| compound | symmetry | system | expt. | theory | calculated band gap [eV] |
|---|---|---|---|---|---|
| PtS$_2$Cl$_6$ | P$\bar{1}$ | at 6 GPa | - | DD-PBE0 | 3.03 |
| ZnAu | R$\bar{3}$m | 1:1 superlattice | ZnAu (CsCl type, Pm-3m): band gap = 0 eV (a metal, no gap) | HSE06 hybrid DFT | 0.00 |
| InB4NAs4 | R3m | - | - | AM05 | 0.20 |
| MgAg$_2$SiSe$_4$ | I$\bar{4}$ | keeping the MgAg$_2$SiS$_4$ lattice | - | r2SCAN meta-GGA | 2.13 |
| InAl$_2$As$_2$P | Pm | - | - | r2SCAN0 | 3.08 |
| BeZn$_4$SeTe$_4$ | Imm2 | +1.5% (100) biaxial strain | - | HSEsol | 2.10 |
| Na$_2$YInO$_4$ | P2/m | keeping the Na$_2$YBiO$_4$ lattice | - | HSE06 hybrid DFT | 3.47 |
| Mg$_4$MnSe$_2$Te$_3$ | Imm2 | keeping the Cd$_4$MnSe$_2$Te$_3$ lattice | - | DFT-LDA | 0.82 |
| TlBr2I | C2/m | - | - | HSE06 hybrid DFT | 2.48 |
| CsLiZnO2 | I-4m2 | - | - | HSE06 hybrid DFT | 4.12 |
| CaSbO$_2$Cl | P2$_1$/m | -1% (001) biaxial strain | - | r2SCAN meta-GGA | 3.74 |
| CoFI | P21/m | - | - | HISS | 3.11 |
| MnGa$_{12}$ | Im$\bar{3}$ | - | - | AM05 | 0.00 |
| Sr$_2$ZnO$_2$Cl$_2$ | I4/mmm | - | band gap = 3.66 eV (powder, 295 K, diffuse reflectance) | optB86b-vdW | 1.75 |
| Ag$_2$ZnPbSe$_4$ | I$\bar{4}$2m | at 3 GPa | - | HSE06 hybrid DFT | 0.00 |
| TiRhZn | P$\bar{3}$m1 | - | - | PBEsol+SOC | 0.00 |
| AlGa$_2$PAs$_2$ | I$\bar{4}$m2 | - | - | TPSSh | 2.04 |
| Pt$_3$S | Cmcm | - | - | GGA-PBEsol | 0.00 |
| ZrSnS$_4$ | P$\bar{3}$m1 | 2:2 superlattice | - | DFT-LDA | 0.84 |
| BiSbO$_3$ | Pna2$_1$ | +3% strain along [100], no Poisson relaxation | - | PBE0-1/3 | 4.63 |
| Sr$_6$Bi$_3$IBr$_2$ | C2/m | under biaxial strain of +4.5% in the (001) plane, other dimensions fixed | - | r2SCAN meta-GGA | 1.20 |
| SrPtAgGe$_2$ | I$\bar{4}$m2 | - | - | GGA-PBEsol | 0.00 |
| KCd$_2$AlSe$_4$ | I$\bar{4}$ | at 2 GPa | - | evGW0@r2SCAN | 2.50 |
| Sc$_7$InO$_{12}$ | Pm | - | - | DSH+SOC | 5.33 |